Computed values

According to HSEsol, FeMn3Al2 in P4/mmm has a magnetization M of 2.34 Bohr magnetons per atom.
According to r²SCAN, GeNi7 in Fm-3m, No. 225 (+2.4% (001) biaxial strain) has an electronic density of states near the Fermi level (within about 0.2 eV) of 0.888 states/eV per atom, a spin polarisation in the vicinity of the Fermi level of -60.92 %, a maximum site-projected spin moment of 0.849 μB, a strain-induced change in total energy of 9.468 meV/atom and an average in-plane stress (tensile positive) of 5.500 GPa.
At the PET-OMAD-S (machine-learned potential) level, AgSiY in P63mc, No. 186 shows a lowest zone-center optical phonon frequency (negative if imaginary) of 84.78 cm⁻¹.
According to GGA-PBEsol, AlAsPSc in R3m, No. 160 (-1% (11-20) biaxial strain) has a lowest zone-center optical phonon frequency (negative if imaginary) of 16.65 cm⁻¹, a direction-averaged optical dielectric constant of 9.397 and a long-wavelength index of refraction (isotropic average) of 3.065.
According to LDA, CdCu2SeSnTe3 in Cm, No. 8 has an electronic density of states near the Fermi level (within about 0.2 eV) of 0.057 states/eV per atom.
According to GGA-PBEsol, AgF6Na in R-3, No. 148 (remark: doubtful: two programs disagree under PBEsol) has a birefringence n_∥ − n_⊥ relative to the optic axis of 0.019.
At the r2SCAN+rVV10 level, RuSi2Zr2 in Immm, No. 71 shows a volume per atom of 16.6 Å^3/atom.
According to GGA-PBEsol, HgPbSe2 in Cm, No. 8 (P = 4 GPa) (remark: without LO-TO splitting) has an ω_max(Γ) of 230 cm⁻¹.
According to HSE, Hg4MgSTe4 in I-4m2, No. 119 (-1.5% (001) biaxial strain) has a calculated lowest direct band-gap energy E_dir of 0.465 eV, a strain-induced change in total energy of 2.059 meV/atom and an average in-plane stress (tensile positive) of -0.672 GPa.
At the PET-OMAD-S+D3(BJ) (machine-learned potential) level, GaLiSSe in I212121, No. 24 shows a heat of formation of -0.99 eV/atom.
According to optB88-vdW, AgLa2Si in Fm-3m, No. 225 has a lowest zone-center optical phonon frequency (negative if imaginary) of 79.49 cm⁻¹.
According to GGA-PBEsol, CdBe3Te4 in Pmm2 (remark: without LO-TO splitting) has an ω_max(Γ) of 505 cm⁻¹.
According to HSE, Cu2In2SeSTe2 in C2 has a heat of formation of -0.49 eV/atom.
According to r²SCAN, AlAsB2P2 in Imm2, No. 44 has a volume per atom of 15.0 Å^3/atom.
At the GGA-PBEsol level, Ge2PdRhSr in I-4m2, No. 119 shows a ρ(300 K) of 29.2 uOhm cm.
According to r²SCAN, BeCd3N2O in P4/mmm, No. 123 has a calculated density of 7.109 g/cm³, an average nearest-neighbor distance ⟨d_NN⟩ of 1.978 Å, an a-axis lattice constant of 3.375 Å, a cell length c of 8.001 Å and a mean first-shell distance at the Cd site of 2.385 Å.
At the GGA-PBEsol level, AsIn6N2P2Sb in P1, No. 1 shows an electronic density of states near the Fermi level (within about 0.4 eV) of 0.090 states/eV per atom and an enthalpy of mixing ΔH_mix from the Cm end members In3NPAs and In3NPSb of 5.767 meV/atom.
At the PBEsol+DMFT level, C4SiTaTi2 in P3m1, No. 156 shows a maximum long-time d-shell magnetic moment in the paramagnetic phase of 0.093 μB, a largest equal-time local magnetic moment of any d shell of 1.474 μB and a m*/m_band of 1.037.
At the rev-vdW-DF2 level, AlAuTe2 in I-42d, No. 122 shows a heat of formation of -0.30 eV/atom.
At the r²SCAN level, InO3Sb in Pna21, No. 33 shows a directionally averaged hole effective mass (harmonic mean) of 1.661 mₑ.
According to HSE, Ag2Se3Si in P21/c, No. 14 (-1.2% uniaxial deformation along [010]) (remark: without LO-TO splitting) has an ω_max(Γ) of 471 cm⁻¹.
According to HSE, AgAu5Zn in P4/mmm, No. 123 has an electronic density of states near the Fermi level (within about 0.2 eV) of 0.213 states/eV per atom.
At the r2SCAN+rVV10 level, At2BaCaH2O2 in Cm, No. 8 (remark: doubtful: it includes the strain energy of another functional's geometry) shows a heat of formation of -2.03 eV/atom.
At the HSE level, rock-salt scandium monosulfide (+3.6% uniaxial deformation along [110]) (remark: without LO-TO splitting) shows an ω_max(Γ) of 332 cm⁻¹.
At the r²SCAN level, O4SnTi in I-4m2, No. 119 (+1.5% (001) biaxial strain) shows an a-axis lattice constant of 3.919 Å, a cell length c of 10.03 Å, a calculated density of 4.974 g/cm³, an average nearest-neighbor distance ⟨d_NN⟩ of 1.995 Å, a minimum distance from Sn to its nearest neighbors of 2.029 Å and a maximum distance from Sn to its first-shell neighbors of 2.099 Å.
At the SevenNet-l3i5 (machine-learned potential) level, ErNaO2 in I41/amd, No. 141 shows a volume per atom of 13.5 Å^3/atom. Experiment gives ErNaO2 (C2/c) a volume of 13.45 Å³/atom (diffraction).
According to MACE-MPA-0+D3(BJ) (machine-learned potential), BrI3Mg2 in Pm, No. 6 (+3% uniaxial deformation along [010]) (remark: without LO-TO splitting) has an ω_max(Γ) of 270 cm⁻¹.
According to HSE, In4AlAs2Bi3 in Imm2 (on the lattice of In4AlAs2Sb3) has a calculated bandgap energy of 0.00 eV.
According to r2SCAN+D3(BJ), AgCsO2 in C2/c, No. 15 (remark: doubtful) has an electron effective mass m* of 2.33 mₑ.
According to GGA-PBEsol, Br2Cl4Cs2Hf in C2/m, No. 12 has a Debye temperature from elastic constants of 114.6 K.
At the r2SCAN+SOC level, NbPt in Amm2, No. 38 (-0.5% uniaxial deformation along [001]) shows a volume per atom of 16.5 Å^3/atom.
At the HSE level, HgMg3Mn2Se6 in P3m1, No. 156 (constrained to the Mg3Mn2HgS6 lattice) (remark: without LO-TO splitting) shows an ω_max(Γ) of 367 cm⁻¹.